| formula | symmetry | case | functional | remark | volume [Å³ per atom] | lab value |
|---|---|---|---|---|---|---|
| 1T-TiSe2 | - | biaxial ε∥ = -1.2%, (0001) plane | r2SCAN+rVV10 | - | 21.7 | unstrained TiSe2 (P-3m1): volume = 21.80 Å³/atom (diffraction) |
| ScGe2SbSe5 | P3m1, trigonal | - | DFT-LDA | - | 23.3 | - |
| Na2LiNbO4 | P-6m2, hexagonal | - | DFT (PBE) | - | 13.0 | - |
| ordered Hg0.25Mg0.75S0.5Te0.5 | P3m1, trigonal | - | DFT (PBEsol) | - | 28.0 | - |
| In2GeSiO7 | Cm, monoclinic | - | MACE-MPA-0 (machine-learned potential) | - | 12.9 | - |
| Zr3Ni3Sb4 | I-43d, cubic | pressurized to 2.5 GPa | DFT (PBEsol) | - | 18.0 | Zr3Ni3Sb4 (I-43d) at ambient pressure: volume = 18.60 Å³/atom (295 K, diffraction) |
| hexagonal Na3Sb | - | - | optB88-vdW | - | 29.5 | volume = 29.48 Å³/atom (diffraction) |
| Ba2NbZrO6 | P4/mmm | -4.5% biaxial strain in the (100) plane | DFT (PBEsol) | - | 13.3 | - |
| EuGeN2 | P3m1 | -1% biaxial strain in the (0001) plane | DFT (PBEsol) | - | 15.2 | - |
| TaGe | P63/mmc, hexagonal | - | r2SCAN meta-GGA | - | 21.8 | - |
| MgSiAs2O8 | Amm2, orthorhombic | - | r2SCAN meta-GGA | - | 11.2 | - |
| rocksalt InSb | Fm-3m, cubic | -0.5% axial strain in the [111] direction | PET-MAD-S 1.6 (machine-learned potential) | - | 28.0 | unstrained InSb (F-43m): volume = 34.12 Å³/atom (diffraction) |
| Ba6GeN2Te | P-6m2, hexagonal | biaxial ε∥ = -1%, (0001) plane | PET-MAD-S 1.6 (machine-learned potential) | - | 31.9 | - |
| Fe2PtNi | Pmm2, orthorhombic | - | PET-OMat-S (machine-learned potential) | - | 12.7 | - |
| ordered HfMo0.5W0.5Fe4 | P3m1, trigonal | - | PET-OMat-S (machine-learned potential) | - | 13.0 | - |
| Ag2CuSn | P21/m | +1.5% biaxial strain in the (100) plane | PET-OMAD-S (machine-learned potential) | - | 16.9 | - |
| 2H-Ag | - | initial structure: hcp | PW91 | - | 17.7 | volume = 17.81 Å³/atom (diffraction) |
| cubic ZrN | - | - | DFT (PBE) | - | 12.1 | volume = 11.99 Å³/atom (diffraction) |
| PtNiSi | P63/mmc, hexagonal | pressurized to 2.5 GPa | PET-OMAD-S (machine-learned potential) | - | 12.3 | - |
| MgZn2Te3 | Imm2, orthorhombic | biaxial ε∥ = +2%, (001) plane | r2SCAN meta-GGA | - | 30.8 | - |
| Ni6Sn2BiSb | Pmm2, orthorhombic | - | MACE-MPA-0 (machine-learned potential) | - | 16.3 | - |
| ordered Mg0.5Hg0.5Se0.5Te0.5 | Pmm2, orthorhombic | - | r2SCAN meta-GGA | - | 31.1 | - |
| In2GaAs3 | P3m1, trigonal | biaxial ε∥ = +4.5%, (0001) plane | DFT (PBE) | - | 29.8 | - |
| Sr3ZnPtO6 | R-3c | - | MACE-MPA-0 (machine-learned potential) | - | 14.1 | volume = 13.65 Å³/atom (293 K, diffraction) |
| ordered Ge0.75Si0.25 | P3m1, trigonal | - | DFT (PBE) | - | 22.8 | - |
| HfTi3AlN3 | P-6m2, hexagonal | +2% axial strain in the [11-20] direction | PET-OMat-S (machine-learned potential) | - | 12.2 | - |
| ordered CuIn0.5Al1.5 | Fmm2, orthorhombic | - | DFT (PBEsol) | - | 15.6 | - |
| GeSiO4 | P63 | - | DFT (PBEsol) | - | 16.6 | - |
| γ-Ge3N4 | - | - | r2SCAN meta-GGA | - | 9.9 | - |
| CuFeSe2 | R-3m, rhombohedral | R-3m symmetry prior to optimization | PET-OMat-S (machine-learned potential) | - | 16.9 | CuFeSe2 (P-42c): volume = 21.12 Å³/atom (diffraction) |
| RuFe2Pd | P4/mmm | - | DFT (PBE) | doubtful | 13.6 | - |
| beta-Ti | - | - | DFT-LDA | - | 15.9 | volume = 17.68 Å³/atom (298 K, diffraction) |